Compound  Symmetry  Method  Average volume per atom [Å^3/atom]  experiment
Ir (iridium)  -  DFT-PBEsol  14.1  volume = 14.15 Å³/atom (diffraction)
HfZr<sub>2</sub>N<sub>3</sub>  I4/mmm  DFT-PBEsol  11.7  -